First-principles data

Within PET-OMat-S (machine-learned potential), Fe3Pd (Cmmm) is found to have an average volume per atom of 12.8 Å³ per atom. Experimentally, Fe3Pd (Pm-3m) has a volume of 13.91 Å³/atom (diffraction).
Sr6AlInO2 (Fm-3m) (-1.5% biaxial strain in the (001) plane) was studied in r2SCAN, where its average volume per atom equals 27.7 Å³ per atom.
Within r2SCAN, SrMg2Co4Si4 (I-42m) (at 5 GPa) is found to have an average volume per atom of 14.8 Å³ per atom.
Within r2SCAN, ZrNbCN (Pmma) (+1% biaxial strain in the (001) plane) is found to have an average volume per atom of 11.8 Å³ per atom.
Within PET-OMat-S (machine-learned potential), RhNiSi3Ge (P2_1/m) is found to have an average volume per atom of 14.9 Å³ per atom.
SnPbAs2 (R3m) was studied in rVV10, where its average volume per atom equals 27.2 Å³ per atom.
InGa3P2As2 (P3m1) was studied in PBEsol+D3, where its average volume per atom equals 22.6 Å³ per atom.
Within PET-OMat-S (machine-learned potential), AuCuBr6 (R-3) (-1% biaxial strain in the (0001) plane) is found to have an average volume per atom of 28.2 Å³ per atom.